First-principles data

Within r²SCAN+rVV10, NiSnSb2S6 in C2/m, monoclinic is found to have a ΔE_f of -0.39 eV/atom.
ZrNbFe2Co2Ga2 in P-4m2, tetragonal (double counting: fixed, bands: r2scan, kelvin: 600) was studied in r²SCAN+DMFT at 600 K with a fixed double counting, where its minimum of the magnetic-ion character at the VBM and at the CBM (DMFT, 0 if gapless or if the gap is set by a wide band) equals 0.00 %.
In experiments on NiTa2O6 (P42/mnm), the volume is 11.33 Å³/atom (diffraction). Within r2SCAN, NiTa2O6 (nickel tantalate) in P42/mnm, tetragonal is found to have a V/N of 11.3 Å3/atom.
Within r²SCAN+rVV10, BaYAuSe3 in Cmcm, orthorhombic is found to have a V/N of 26.4 Å3/atom.
Within r2SCAN, Ca2Cu5N3 in P1, triclinic (remark: the magnetic order is undecided) is found to have a magnetic moment of 0.01 μ_B/atom.
Within r²SCAN+U, CrReO4 in C2/m, monoclinic is found to have a bulk modulus B of 247 GPa.
The (112) surface plane of OsB (osmium monoboride) in I41md, tetragonal was studied in r2SCAN, where its surface energy per unit area equals 3.13 J/m2.
Mn3Pd in Pmmn, orthorhombic was studied in r2SCAN, where its V/N equals 14.7 Å3/atom.
Within r2SCAN, La2Ga2AlN5 in Pnma, orthorhombic (ISPIN = 1) is found to have a V/N of 14.3 Å3/atom.
SrRu2O6 in P-31m, trigonal was studied in r2SCAN, where its bulk modulus B equals 104 GPa.
Within r2SCAN, Ca3TiO5 in P4/mbm, tetragonal is found to have a crystallographic density D_x of 3.57 g/cm³, a decomposition energy (negative if stable) of 56 meV/atom and a cohesive energy (E_coh) of 6.09 eV/atom.
Within r2SCAN, TiCu3Au2 in I4/mmm, tetragonal is found to have a crystallographic density D_x of 11.91 g/cm³, a decomposition energy (negative if stable) of 103 meV/atom, a cohesive energy (E_coh) of 4.01 eV/atom and a DOS at the Fermi level of 0.42 per eV per atom.
Within r2SCAN, LiLa3HfTiO9(010) surface in P21/c, monoclinic is found to have an ionization potential (IP) of 5.87 eV.
Within r²SCAN+U+rVV10, V2WO7 in P21, monoclinic is found to have a ΔE_f of -2.33 eV/atom.
Y2TaO5 in Cm, monoclinic was studied in r2SCAN, where its ΔE_f equals -3.52 eV/atom.
Within r2SCAN, Ti4In3B2 in P-6m2 is found to have a crystallographic density D_x of 6.42 g/cm³, a decomposition energy (negative if stable) of 68 meV/atom, a cohesive energy (E_coh) of 4.75 eV/atom and a DOS at the Fermi level of 0.52 per eV per atom.
Within r²SCAN+U, Mn2MoO6 in P-1, triclinic is found to have a computed direct band gap of 1.42 eV.
Within r2SCAN, La3RuPb in P63/mmc is found to have a V/N of 30.2 Å3/atom.
CoIn2Te4 in P3m1, trigonal was studied in r²SCAN+rVV10, where its computed band-gap energy equals 0.37 eV.
Within r²SCAN, from the elastic constants, Cu2GaAlS4 in I-42m is found to have a compressional wave speed in the polycrystal of 5.93 km s⁻¹, a transverse elastic wave velocity v_t of the polycrystalline material of 3.11 km s⁻¹ and a Θ_D (elastic) of 388 K.
Within r²SCAN+rVV10, LaGa2P3 in Amm2, orthorhombic is found to have a computed band-gap energy of 0.00 eV.
BiNi2ScO6 in Pmc21, orthorhombic was studied in r²SCAN+U, where its G equals 53 GPa and its modulus of elasticity equals 145 GPa.
Within r²SCAN+rVV10, MoSe3 (molybdenum triselenide) in P21, monoclinic is found to have a V/N of 23.4 Å3/atom.
Within r2SCAN, Co2BeB in P-6m2, hexagonal is found to have a computed band-gap energy of 0.00 eV.
pyrochlore calcium pyroantimonate was studied in r2SCAN, where its crystallographic density D_x equals 5.23 g/cm³, its decomposition energy (negative if stable) equals 27 meV/atom and its cohesive energy (E_coh) equals 4.98 eV/atom.
BaAgZnO3 in Amm2, orthorhombic was studied in r2SCAN, where its magnetic moment equals 0.00 μ_B/atom.
Within r2SCAN, La7Be3B39 in R3, rhombohedral is found to have a V/N of 10.6 Å3/atom.
Fe5Sn in Cmmm, orthorhombic was studied in r2SCAN, where its largest site-resolved magnetic moment equals 2.90 Bohr magnetons, its volume magnetization μ_0M equals 1.93 T, its modulus of the electron spin polarization P(E_F) equals 52 % and its lowest energy among non-FM spin configurations, referenced to FM equals 105 meV per magnetic atom.
La2AlWN5 in P42/mbc was studied in r2SCAN, where its computed direct band gap equals 1.01 eV.
Within r2SCAN, Ni8Pd in I4/mmm, tetragonal is found to have a largest site-resolved magnetic moment of 0.86 Bohr magnetons, a volume magnetization μ_0M of 0.75 T, a modulus of the electron spin polarization P(E_F) of 76 % and a lowest energy among non-FM spin configurations, referenced to FM of 79 meV per magnetic atom.
LaMg3N3 in Pnma (no spin) was studied in r2SCAN, where its ΔE_f equals -0.96 eV/atom.
Al2IrO5 in P-1, triclinic was studied in r2SCAN, where its crystallographic density D_x equals 7.00 g/cm³, its decomposition energy (negative if stable) equals 187 meV/atom and its cohesive energy (E_coh) equals 5.80 eV/atom.